At the r²SCAN level, modified spinel Zn₂SiO₄ (-1.2% isotropic strain within the (100) plane) shows an average volume per atom of 10 Å3/atom. In experiments on unstrained Zn2SiO4 (Imma), the volume is 9.90 Å³/atom (diffraction).